We ran HSE on an orthorhombic CsPdCl3(010) slab [Ibam] (slab thickness = 13.6 Å) and found that its calculated smallest valence-to-conduction band gap at the same k-point is 3.246 eV.

When tetragonal IrCo4 [I4/mmm] is calculated with GGA-PBEsol, the DOS within ~0.2 eV of EF is 1.337 states/eV per atom, the spin polarization near the Fermi level is -29.09 %, the polycrystalline shear modulus in the Voigt-Reuss-Hill approximation is 135.0 GPa, the modulus of elasticity (Hill average) is 342.0 GPa, the second-order elastic constant C11 is 467.8 GPa and the second-order elastic constant C12 is 108.3 GPa.

We ran HSE on trigonal SrCaCu2As2 [P-3m1] and found that its calculated bandgap is 0.62 eV.

When trigonal MgZn2P2 [P-3m1] is calculated with r²SCAN, the CBM effective mass is 0.23 m₀.

When cubic K2NaUCl6 [Fm-3m] is calculated with r²SCAN, the net magnetization is 0.30 μB per atom.

When hexagonal Sc2Fe3Cu [P6_3/mmc] is calculated with MACE-MPA-0 (machine-learned potential) (remark: without LO-TO splitting), the highest-frequency Γ mode without LO–TO splitting is 262 cm-1.

We ran HSEsol on GaAl3N4 [Cc] and found that its calculated width of the largest electronic gap close to EF is 4.410 eV and its calculated ε(lowest unoccupied) − ε(highest occupied) is 4.410 eV. In the lab, Al0.75Ga0.25N (alloy, wurtzite, P63mc) shows a band gap of 5.25 eV (film, 300 K, deep-UV photoluminescence).

When a tetragonal Hf2Ti4In2C(101) slab [I4/mmm] (slab thickness = 19.6 Å) is calculated with HSE (remark: doubtful: it includes the strain energy of another functional's geometry), the surface energy σ is 1.70 J m⁻².

When triclinic Ba2CoNiGa4 [P-1] is calculated with HSE (remark: doubtful: it includes the strain energy of another functional's geometry), the formation energy from the elements is -0.29 eV/atom.

When Al incorporated on the Zn sublattice in tetragonal CdHgZn2S4 [P-42m] (1/8 substitution) is calculated with r²SCAN, the a is 5.598 Å, the c lattice constant is 5.801 Å, the avg. dopant–NN distance (4 neighbors) is 2.285 Å and the relative change in volume per atom is 1.201 %.

We ran AM05 on orthorhombic LiAg4Cu [Amm2] and found that its calculated bandgap is 0.00 eV.

We ran r²SCAN on orthorhombic WVO4 [Pmn2_1] and found that its DOS within ~0.4 eV of EF is 0.310 states/eV per atom, its spin polarization near the Fermi level is 45.29 % and its maximum spin magnetic moment on a single atom is 1.467 μ_B.

We ran GGA-PBEsol on monoclinic Cr3Rh4 [C2/m] and found that its a is 8.324 Å, its lattice parameter b is 3.655 Å, its c lattice constant is 5.870 Å and its conventional unit-cell parameter β is 97.71 deg.

We ran r²SCAN on rock-salt VN [Fm-3m] (remark: doubtful: two programs disagree under PBEsol) and found that its reflectance (589 nm) is 82.69 %, its absorption index k at 589 nm is 3.809 and its absorption index k at 193 nm is 2.154.

When N incorporated on the O sublattice (next to 2 Ti) in orthorhombic Ba3HfTi2O9 [Amm2] (with 5.56% nitrogen) is calculated with GGA-PBEsol, the net spin magnetisation per cell is 0.999 μ_B and the maximum spin magnetic moment on a single atom is 0.494 μ_B.

When the (100) surface of Pd4Au5 [I4/mmm] (8.5 Å film) is calculated with DFT-LDA (remark: doubtful: it includes the strain energy of another functional's geometry), the surface energy σ is 2.14 J m⁻².

We ran GGA-PBEsol on tetragonal Sr2Ti2As2OF2 [I4/mmm] and found that its calculated bandgap is 0.00 eV.

When the (100) surface of Fe2Pd8Al [C2/m] (6.6 Å film) is calculated with GAM, the work function is 4.21 eV.

When a trigonal In4NP3(11-20) slab [P3m1] (slab thickness = 10.0 Å) is calculated with BEEF-vdW, the ionization energy is 5.44 eV.

We ran HSE06@PBE on orthorhombic Sb2Se3 [Pnma] and found that its calculated bandgap is 1.27 eV. Measurements on it find a band gap of 1.2 eV (orthorhombic).

When Tl incorporated on the Hg sublattice in cubic ordered Mg0.75Hg0.25Se [P-43m] (1/4 substitution) is calculated with GGA-PBEsol, the net spin magnetisation per cell is 0.926 μ_B and the maximum spin magnetic moment on a single atom is 0.169 μ_B.

We ran GGA-PBEsol on the neutral Sn vacancy in Hf3C2Sn MAX phase (pure-element reservoirs, 36-atom supercell) and found that its formation enthalpy is 2.85 eV.

When orthorhombic potassium germyl (KGeH3) [Pmn2_1] is calculated with mBEEF, the calculated width of the largest electronic gap close to EF is 3.200 eV and the calculated ε(lowest unoccupied) − ε(highest occupied) is 3.200 eV.

We ran rev-vdW-DF2 on a neutral N interstitial in TiNb3C2N2 [I4/mmm] (32-atom cell, from the pure elements) (remark: doubtful: it includes the strain energy of another functional's geometry) and found that its formation enthalpy is 3.34 eV.